When diamond-structure Pb is calculated with PBEsol, the density of states within about 0.2 eV of the Fermi level is 0.276 states/eV per atom, the mean Fermi velocity is 8.245 10⁵ m/s, the shear modulus (Hill average) is 8.93 GPa, the Young's modulus (Hill average) is 24.41 GPa, the elastic constant C11 is 37.11 GPa and the elastic constant C12 is 27.42 GPa. As measured, Pb (Fm-3m) has a Young's modulus of 16 GPa (thin rod). As measured, Pb (fcc, Fm-3m) has a shear modulus of 5.5 GPa. We ran HSE06@PBE on Ga4Al4As7Sb (Pm) (-3% uniaxial strain along [001], other dimensions held) and found that its theoretical band gap is 1.32 eV. When α-Bi2SeO5 (-4.5% biaxial (100) strain at constant perpendicular cell length) is calculated with rev-vdW-DF2, the hole mass (harmonic mean over directions) is 1.470 m_e, the energy relative to the unstrained cell is 32.87 meV/atom and the mean in-plane stress, positive in tension is -7.527 GPa. When Cr7MoN8 (Cm) (under biaxial strain of -0.75% in the (001) plane) is calculated with MACE-MPA-0 (machine-learned potential), the volume is 8.4 Å³/atom. We ran r2SCAN on BaAlSn (P-6m2) (at the lattice parameters of BaAlGe) and found that its density of states within about 0.2 eV of the Fermi level is 0.434 states/eV per atom, its mean Fermi velocity is 5.296 10⁵ m/s, its shear modulus (Hill average) is 41.32 GPa, its Young's modulus (Hill average) is 104.4 GPa, its elastic constant C11 is 159.6 GPa and its elastic constant C12 is 75.56 GPa. When sulvanite Cu3NbS4 (uniaxially strained by +2% along [001]) is calculated with MACE-MPA-0 (machine-learned potential), the energy relative to the unstrained cell is 2.174 meV/atom and the uniaxial stress, positive in tension is 1.603 GPa. When La2Ag4TlCd (P4/mmm) (strained +5.4% in shear between [001] and [110]) is calculated with r2SCAN, the mean distance to the nearest neighbour is 3.026 Å, the shortest distance from Ag to its first shell of neighbours is 2.979 Å and the longest distance from Ag to its first shell of neighbours is 3.791 Å. When MgZnTe2 (P3m1) is calculated with TPSS, the theoretical band gap is 1.44 eV. When 2H-WS2 (P63/mmc) (-2.25% uniaxial strain along [11-20], other dimensions held) is calculated with r²SCAN+D3(BJ) (remark: without LO-TO splitting), the highest zone-center phonon is 450 cm-1. Measurements on WS2 (P63/mmc) find a highest zone-centre phonon of 438 cm⁻¹ (at 300 K, by infrared reflectance, on a pressed pellet). We ran PBE on SrPbMn4O6 (Cmmm) and found that its formation energy is -1.54 eV/atom. We ran MACE-MPA-0+D3(BJ) (machine-learned potential) on Mg3Zn5O8 (P3m1) (P3m1 configuration, 38% heteroatomic pairs) and found that its formation energy is -2.05 eV/atom. When Si (I-43m) (+3.6% uniaxial strain along [001]) is calculated with HSE06@PBE, the theoretical band gap is 1.64 eV. In experiments on unstrained Si (cubic, Fd-3m), the band gap is 1.12 eV (298 K).